spinel Zn2SnO4 in Fd-3m was studied in AM05, where its volume equals 11.6 Å³ per atom.
Within PET-MAD-S 1.6 (machine-learned potential), SrB2PtO6 in R-3 (at a pressure of 8 GPa) is found to have a volume of 10.9 Å³ per atom.
NaLi2Bi in Immm was studied in PBEsol+SOC, where its volume equals 20.9 Å³ per atom.
Within SCAN+rVV10, Al2B3P4Sb in R3m is found to have a volume of 16.3 Å³ per atom.
Within PBEsol, TeO2 in C2 ((100)-plane biaxial strain: +3%) (remark: doubtful: it relaxed to a cell whose proportions differ from the given one's by over 8%) is found to have a volume of 15.7 Å³ per atom. When unstrained TeO2 (P41212) is measured, the volume is 14.66 Å³/atom (diffraction).
YScAlN3 in P3m1 (+1.6% uniaxial strain along [1-100]) was studied in PET-OMAD-S (machine-learned potential), where its volume equals 11.3 Å³ per atom.
Within HISS, Pb3SnSe4 in R-3m ((0001)-plane biaxial strain: -1%) is found to have a volume of 28.3 Å³ per atom.
Mg2SiGeSb4 in I-4 was studied in AM05, where its volume equals 30.8 Å³ per atom.
Al3P2As in Imm2 ((001)-plane biaxial strain: -1.6%) was studied in LDA, where its volume equals 20.6 Å³ per atom.
Ni2CuAl3 in Cmmm (at a pressure of 10 GPa) was studied in PBEsol, where its volume equals 11.4 Å³ per atom.
ordered MgS0.2Te0.8 in I-4m2 was studied in PET-OMAD-S (machine-learned potential), where its volume equals 30.8 Å³ per atom.
cubic BaZrO3 in Pm-3m (-1% uniaxial strain along [001]) was studied in rigid-ion Morse (force field), where its volume equals 14.7 Å³ per atom. Experiment gives unstrained BaZrO3 (Pm-3m) a volume of 14.73 Å³/atom (diffraction).
Ca4Au4AsP3 in Fmm2 was studied in AM05, where its volume equals 21.0 Å³ per atom.
WGe2 in I4/mmm (under uniaxial strain of -0.75% in the [100] direction) was studied in HSE06, where its volume equals 14.9 Å³ per atom.
Cs2Pt in Fm-3m was studied in PBEsol, where its volume equals 42.0 Å³ per atom.
MgSc2GeO6 in P-3m1 ((0001)-plane biaxial strain: -1.6%) was studied in rigid-ion Morse (force field), where its volume equals 12.3 Å³ per atom.